Bi5Cu4S10 (C2/m): theory against experiment

### Density
| source | value | notes |
|---|---|---|
| r²SCAN+rVV10 | 6.57 g/cm³ | calculated |
| DFT-PBEsol | 6.73 g/cm³ | calculated |
| DFT-PBE | 6.3 g/cm³ | calculated |
| DFT-r2SCAN | 6.43 g/cm³ | calculated |
| lab | 6.39 g/cm³ | single crystal, X-ray density, X-ray diffraction |

### Volume
| source | value | notes |
|---|---|---|
| DFT-PBE | 22.48 Å³/atom | calculated |
| r²SCAN+rVV10 | 21.53 Å³/atom | calculated |
| DFT-PBEsol | 21.04 Å³/atom | calculated |
| DFT-r2SCAN | 22.03 Å³/atom | calculated |
| lab | 22.17 Å³/atom | diffraction |